Calculated properties

- orthorhombic FeMnGe (space group Pmmn): PBEsol average volume per atom 12.6 Å³ per atom
- CO2-III (space group Cmce), at 6 GPa: r²SCAN+D3(BJ) average volume per atom 10.8 Å³ per atom; vs expt.: CO2 (Pa-3) at ambient pressure: volume = 14.82 Å³/atom (150 K, diffraction)
- Hf4SnBN4 (space group I4/m): MACE-MPA-0 (machine-learned potential) average volume per atom 12.5 Å³ per atom
- hexagonal Zr6TiSc (space group P-6m2): MACE-MPA-0 (machine-learned potential) average volume per atom 22.5 Å³ per atom
- tetragonal Co3Fe (space group P4/mmm): PBEsol average volume per atom 10.9 Å³ per atom
- rhombohedral Fe2PdCo5 (space group R3m): SevenNet-l3i5 (machine-learned potential) average volume per atom 11.8 Å³ per atom
- YAgCuCd (space group F-43m): WC average volume per atom 18.9 Å³ per atom
- Cd4Te3S (space group Pm-3m): r2SCAN average volume per atom 26.4 Å³ per atom
- trigonal Al2Cd2Se3Te2 (space group P-3m1), -1.5% biaxial strain in the (0001) plane: HSE06+D3 average volume per atom 26.8 Å³ per atom
- Sc2Ni6B (space group Fm-3m), +0.8% uniaxial strain along [110]: HSE06 average volume per atom 11.7 Å³ per atom
- tetragonal Zn4Ag5W (space group P4/mmm): r2SCAN average volume per atom 15.6 Å³ per atom
- tetragonal CdSrK2Sb2 (space group P-4m2): PET-OMAD-S (machine-learned potential) average volume per atom 35.5 Å³ per atom
- cubic CoPtZrHf (space group F-43m): MACE-MPA-0 (machine-learned potential) average volume per atom 17.5 Å³ per atom
- rhombohedral Ni3VTi2 (space group R-3m), -1% uniaxial strain along [1-100]: PET-MAD-S 1.6 (machine-learned potential) average volume per atom 12.7 Å³ per atom
- tetragonal Cu4ScCa2Ge3 (space group P-4m2): PBEsol average volume per atom 17.6 Å³ per atom
- In3Al2Sb3As2 (space group Cm), +1% biaxial strain in the (001) plane: MACE-MPA-0 (machine-learned potential) average volume per atom 30.8 Å³ per atom
- orthorhombic Mo13Nb3 (space group Amm2), -2.4% biaxial strain in the (001) plane: HSE06 average volume per atom 15.4 Å³ per atom
- triclinic C18H4F4N4S4 (space group P-1): HSE06+D3 average volume per atom 12.6 Å³ per atom; vs expt.: volume = 12.15 Å³/atom (93 K, diffraction)
- orthorhombic ordered Sr0.5Ca1.5Si0.5Ge0.5 (space group Pmc21): r2SCAN average volume per atom 29.2 Å³ per atom
- tetragonal TaAs (space group I41md), -2% uniaxial strain along [100]: PBEsol average volume per atom 16.9 Å³ per atom
- monoclinic MnGeS4 (space group C2/m): rVV10 average volume per atom 19.0 Å³ per atom
- triclinic C10H7F2N3O (space group P-1), at 0.5 GPa: rVV10 average volume per atom 9.6 Å³ per atom; vs expt.: C10H7F2N3O (P-1) at ambient pressure: volume = 10.66 Å³/atom (294 K, diffraction)
- rhombohedral IrAgCuBr6 (space group R3), -2.4% biaxial strain in the (0001) plane: r²SCAN+D3(BJ) average volume per atom 24.5 Å³ per atom
- tetragonal Mo5W2Ta (space group P4/mmm): TPSS average volume per atom 15.9 Å³ per atom
- chalcopyrite CuBS2: r2SCAN average volume per atom 14.0 Å³ per atom
- trigonal Ga2Zn2YNa (space group P-3m1): r2SCAN average volume per atom 20.4 Å³ per atom
- trigonal SnGa2Ir2 (space group P-3m1): LDA average volume per atom 16.9 Å³ per atom
- triclinic C4Cl4S3 (space group P-1), +0.75% biaxial strain in the (001) plane: HSE06+D3 average volume per atom 22.9 Å³ per atom; vs expt.: unstrained C4Cl4S3 (P-1): volume = 21.18 Å³/atom (180 K, diffraction)
- trigonal Al6NP4As (space group P3m1), at 2 GPa: HSE06 average volume per atom 18.7 Å³ per atom
- Zn2STe (space group R3m): Stillinger-Weber (force field) average volume per atom 24.2 Å³ per atom
- orthorhombic Ag4Pd3Sr2 (space group Fmmm): PBEsol average volume per atom 19.7 Å³ per atom
- rhombohedral ordered Mg0.5Cd0.5Se0.5Te0.5 (space group R3m), -1% biaxial strain in the (10-10) plane: PET-MAD-S 1.6 (machine-learned potential) average volume per atom 30.5 Å³ per atom